First-principles data

Q: What does r2SCAN meta-GGA give for AuNi2 [I4/mmm]?
A: The net moment is 0.46 μB/atom.

Q: What does HSE06 hybrid DFT give for trigonal PbRhRuO6 [P312] (8 GPa)?
A: The net moment is 0.33 μB/atom.

Task: estimate the DFT (PBEsol) result for cubic Cr2V [Fd-3m] (at the lattice parameters of NbCr2).
Answer: net moment 0.00 μB/atom

Q: What does r2SCAN meta-GGA give for tetragonal Zn2BeMnO4 [I-42m] (under uniaxial strain of -2.4% in the [110] direction)?
A: The net moment is 0.62 μB/atom.

Q: What does HSE06 hybrid DFT give for tetragonal VNbF6 [I4/mmm] (+4.5% equibiaxial strain in (001), other strain components zero)?
A: The net moment is 0.00 μB/atom.

Task: estimate the r2SCAN meta-GGA result for L21 AlCo2Nb (under biaxial strain of -0.8% in the (001) plane).
Answer: net moment 0.50 μB/atom
In the lab, unstrained AlCo2Nb (Fm-3m) shows a saturation moment per atom of 0.338 μB (at 4.2 or 5 K).

Q: What does r2SCAN meta-GGA give for monoclinic V3Ba2O9 [P21] (under uniaxial strain of +1.5% in the [001] direction)?
A: The net moment is 0.07 μB/atom.

Q: What does DFT-LDA give for cubic RhAuMnHf [F-43m] (at the lattice parameters of HfMnRuRh)?
A: The net moment is 0.96 μB/atom.

Q: What does r2SCAN+rVV10 give for cubic GaMn2Ti [Fm-3m] (remark: doubtful)?
A: The net moment is 1.17 μB/atom.

Q: What does DFT-LDA give for tetragonal MoCs2F5 [P4/mmm] (under biaxial strain of +0.75% in the (001) plane) (remark: not the ground state)?
A: The net moment is 0.38 μB/atom.

Q: What does HSE06 hybrid DFT give for tetragonal NiPd2Ta [P4/mmm] (under biaxial strain of -3.6% in the (001) plane)?
A: The net moment is 0.25 μB/atom.

Q: What does DFT (PBEsol) give for orthorhombic Ni5Ag [Pmmm]?
A: The net moment is 0.48 μB/atom.

Q: What does HSE06 hybrid DFT give for orthorhombic PtIr2Cr3Zr6 [Cmmm]?
A: The net moment is 0.34 μB/atom.

Task: estimate the r2SCAN meta-GGA result for orthorhombic AlCrSe3 [Cmc21].
Answer: net moment 0.60 μB/atom

Task: estimate the DFT-LDA result for rhombohedral MnCaF6 [R-3] (under uniaxial strain of -1.5% in the [0001] direction).
Answer: net moment 0.38 μB/atom

Task: estimate the DFT (PBEsol) result for cubic MnFe [Pm-3m].
Answer: net moment 1.52 μB/atom

Q: What does DFT (PBEsol) give for tetragonal PbCo2La2Si [P4mm]?
A: The net moment is 0.16 μB/atom.

Task: estimate the DFT (PBEsol) result for Cs2KMoBrF5 [I4mm] (+3% biaxial strain in the (001) plane).
Answer: net moment 0.30 μB/atom

Q: What does optB88-vdW+SOC give for tetragonal Ru2MnHf [P4/mmm]?
A: The net moment is 0.84 μB/atom.

Q: What does LAK give for BaCoNiP2 [I-4m2]?
A: The net moment is 0.36 μB/atom.

Q: What does HSE06 hybrid DFT give for tetragonal MoCs2Cl5 [P4/mmm] (remark: not the ground state)?
A: The net moment is 0.38 μB/atom.

Q: What does r2SCAN+SOC give for Heusler FeCo2Si (+2.25% equibiaxial strain in (001), other strain components zero)?
A: The net moment is 1.50 μB/atom.
As measured, unstrained FeCo2Si (Fm-3m) has a saturation moment per atom of 1.482 μB (powder, 4.2 K, SQUID magnetometry).

Task: estimate the DFT (PBEsol) result for cubic perovskite CrBaO3 (remark: not the ground state).
Answer: net moment 0.40 μB/atom

Q: What does HSE12s give for orthorhombic InZn5V2 [C222]?
A: The net moment is 0.76 μB/atom.